Computed values

According to r2SCAN+rVV10, Co1 H6 Li1 Na2 [#164] has a formation energy of -0.3 eV per atom.
According to MACE-MPA-0 (machine-learned potential), the (1 0 0) surface of Ni3 Sb1 Sn2 [#63] (film thickness 5.9 Å) has a surface energy of 1.1 J/m².
According to r2SCAN+rVV10, Fe_Pt in sudovikovite (PtSe2) (on 1 of 9 sublattice sites) has a substitution energy of 0.7 eV.
According to r2SCAN+rVV10, Ni_B in B1 Ca3 O3 P1 [#194] (on 1 of 6 sublattice sites) has a net spin moment of the cell of 3 μB and a largest spin moment on one atom of 1.482 μB.
According to WC, Ti_Nb× (site 2 of 3) in Nb3 Ti4 [#11] (28-atom supercell) has a density of states within about 0.4 eV of the Fermi level of 1.576 states/eV per atom.
According to r2SCAN, the (1 0 0) surface of Pd1 V1 [#129] (film thickness 13.8 Å) (remark: doubtful: a missing or small moment may come from starting with too little spin, or none) has a work function of 4.1 eV.
According to LDA, Si substituting for C in MgLa2CoC [P4/mmm] (1 in 6) has a density of states within about 0.4 eV of the Fermi level of 0.691 states/eV per atom.
At the HSE06 level, the (1 1 0) surface of Br6 Fr2 K1 Y1 [#225] (film thickness 12.4 Å) shows a surface energy of 0.1 J/m².
At the r2SCAN+SOC level, the (101) surface of Ca4AlSn3 [I4/mcm] (13.3 Å film) shows a density of states within about 0.2 eV of the Fermi level of 0.274 states/eV per atom.
According to r2SCAN, In_Ga in Ga1 Rh7 [#225] (on 1 of 4 sublattice sites) has a lattice constant a of 7.626 Å, a mean distance from the doped site to its 12 nearest neighbours of 2.746 Å and a change in volume per atom of 1.143 %.
According to PBEsol, a (110)-oriented slab of Al4 Co1 Cu1 Ru2 (thickness ~8 Å, Ag replacing the outermost Al atoms) has a work function of 4.7 eV.
At the rMS-RPBEl level, the (0 0 1) surface of Al2 Ba1 Pt1 [#63] (film thickness 7.3 Å) (remark: doubtful: it includes the strain energy of another functional's geometry) shows a surface energy of 1.0 J/m².
At the r2SCAN level, P_Cu× in Cu2 O10 P2 U1 [#12] (30-atom supercell) (remark: doubtful) shows a net spin moment of the cell of 0.378 μB and a largest spin moment on one atom of 0.695 μB.
At the r2SCAN-L level, Fe2 Mo1 Pt3 [#123] (remark: doubtful: it includes the strain energy of another functional's geometry) shows a formation energy of -0.2 eV per atom.
At the r2SCAN+D3(BJ) level, the (0 0 1) surface of Mo3 N1 Zn2 [#213] (film thickness 8.4 Å) shows a surface energy of 3.0 J/m².
According to PBEsol, Li5 Na1 O6 [#155] has a volume of 9 Å³ per atom.
At the r2SCAN+D3(BJ)+SOC level, Va_Au× (site 2 of 2) in Au2 Ti3 Zr3 [#25] (relative to the pure elements, supercell of 32 atoms) (remark: doubtful: it includes the strain energy of another functional's geometry) shows a formation energy of 4.7 eV.
According to PBEsol, CsKO [C2/m] has a formation energy of -1.0 eV per atom.
At the WC level, a free-standing 2D crystal of Ge5 S4 Se8 Sn1 shows an electron affinity of 5.5 eV.
According to HSE06, Al3 As3 Ga1 Sb1 [#8] has a density of 4.237 g/cm³, a mean distance to the nearest neighbour of 2.480 Å, a lattice constant a of 13.46 Å, a lattice constant b of 8.175 Å, a lattice constant c of 9.767 Å and a β of the conventional cell of 133.5 °.
According to PBEsol, Cu3Au-type Pt3Sn has a formation energy of -0.4 eV per atom. As measured, it has a formation enthalpy of -200 kJ/mol (give or take 0.022, at 298 K, by direct calorimetry).
At the PBEsol level, Eu_La in double perovskite MgLa2TiO6 (on 1 of 8 sublattice sites) shows a lattice constant a of 5.507 Å, a lattice constant b of 5.575 Å, a lattice constant c of 9.552 Å, a mean distance from the doped site to its 8 nearest neighbours of 2.521 Å and a change in volume per atom of -0.460 %.
At the LDA level, neutral K on the Rb site (site 1 of 2) in Rb2KTlI4 [P2/m, monoclinic] (32-atom cell, from the pure elements) (remark: doubtful: it includes the strain energy of another functional's geometry) shows a formation energy of 0.1 eV.
According to r2SCAN, a neutral Rh interstitial in YRhPtSi2 [I-4m2] (25-atom cell, from the pure elements) has a formation energy of 1.8 eV.